Calculated properties

Ir3O5 (Pm, monoclinic) | r2SCAN (remark: the magnetic order is undecided) | max. atomic moment: 0.13 μB | net magnetization: 0.01 T | absolute DOS spin polarization at EF: 0.00 % | energy of the lowest non-ferromagnetic order relative to the ferromagnetic state: 1 meV per magnetic atom
MgPtSn2 (Imm2, orthorhombic) | r2SCAN | average volume per atom: 24.6 Å³/atom
TiMoN3 (C2/m, monoclinic) | r2SCAN | ΔEf: -1.05 eV atom⁻¹
CoPd3As2 (P-62m) | r2SCAN | average volume per atom: 14.5 Å³/atom
Fe3ScO6 (R32, rhombohedral) | HSE06 | max. atomic moment: 3.96 μB | net magnetization: 0.00 T | energy of the lowest non-ferromagnetic order relative to the ferromagnetic state: -188 meV per magnetic atom
CoPd5Si2(11-1) surface (P-1, triclinic) | r2SCAN | E_vac − EF: 4.62 eV
ArSe2 (P6/mmm, hexagonal) | r2SCAN+rVV10 | total magnetic moment per atom: 0.00 μ_B/atom
Au2Ga3Al (P4/nmm) | r2SCAN | total magnetic moment per atom: 0.00 μ_B/atom
Ti4CrC5 (I4/m, tetragonal) | r2SCAN | shear modulus: 178 GPa | tensile modulus: 434 GPa
Zn3WO6 (R-3, rhombohedral) | r2SCAN | total magnetic moment per atom: 0.00 μ_B/atom
W7Ge (Im-3m) | r2SCAN | K0: 293 GPa
ScAlNb2Te6 (Pmn21) | r2SCAN+rVV10 | ΔEf: -0.75 eV atom⁻¹
Hg3Se2 (R-3m, rhombohedral) | r2SCAN+rVV10 | theoretical density: 9.80 g/cc | energy relative to the most stable decomposition products: 91 meV per atom | atomisation energy per atom: 1.62 eV atom⁻¹ | DOS(EF): 0.23 per eV per atom
SrCaMoO5 (Pna21) | r2SCAN | theoretical bandgap: 3.32 eV
LaYMo2N6 (P1, triclinic) | r2SCAN | average volume per atom: 16.5 Å³/atom
LiBe4P3 (I-4m2) | HSE06 | theoretical bandgap: 1.39 eV
Ge3N4 (Cm) | DD-r2SCANH with spin-orbit coupling | theoretical bandgap: 2.39 eV
NiPd2 (Immm, orthorhombic), j: 0.1, double counting: fixed, bands: pbesol, kelvin: 600 | PBEsol+DMFT at 600 K with J = 0.1 eV and a fixed double counting | magnetic-ion contribution to the states at the poorer edge of the DMFT gap (0 if there is no gap or a wide band sets it): 0.00 %
SrAg3GaSe4 (Pca21) | r2SCAN+rVV10 | total magnetic moment per atom: 0.00 μ_B/atom
CaSeO3 (R3c, rhombohedral) | r2SCAN+U | ΔEf: -2.04 eV atom⁻¹
NiAgZnBi2 (P1, triclinic) | r2SCAN+rVV10 | ΔEf: -0.02 eV atom⁻¹
Li7Mg7AlP8 (F-43m, cubic) | r2SCANh | theoretical bandgap: 2.42 eV
Ni3CuCd4Zn4 (Pm, monoclinic) | r2SCAN+rVV10 | average volume per atom: 14.3 Å³/atom
Sr2YBiSe5 (Pnma, orthorhombic) | r2SCAN+rVV10 | total magnetic moment per atom: 0.00 μ_B/atom
Na2NiAlO4(110) surface (Imma, orthorhombic) | r2SCAN | surface energy σ: 0.77 J/m²
MgHfZn2 (Cmcm, orthorhombic) | r2SCAN | theoretical density: 7.70 g/cc | energy relative to the most stable decomposition products: 72 meV per atom | atomisation energy per atom: 2.90 eV atom⁻¹ | DOS(EF): 0.60 per eV per atom
Mg2ZrAu (P3, trigonal) | r2SCAN | total magnetic moment per atom: 0.00 μ_B/atom
TiRu3O6 (P-1, triclinic) | r2SCAN+U | total magnetic moment per atom: 0.00 μ_B/atom
BiSbO2Se (I4mm, tetragonal) | r2SCAN+rVV10 | ΔEf: -1.08 eV atom⁻¹
Ni7Fe10O24 (P-1, triclinic) | r2SCAN | ΔEf: -1.46 eV atom⁻¹
HfO(C2O4) (Pnna, orthorhombic) | r2SCAN+rVV10 | theoretical density: 4.98 g/cc | energy relative to the most stable decomposition products: 115 meV per atom | atomisation energy per atom: 6.66 eV atom⁻¹
ZnGaGeN3 (Cc) | r2SCAN | theoretical minimum direct band gap: 2.27 eV [experimental value: ZnGaGeN3 (alloy, P63mc): band gap 3.03 eV (diffuse reflectance)]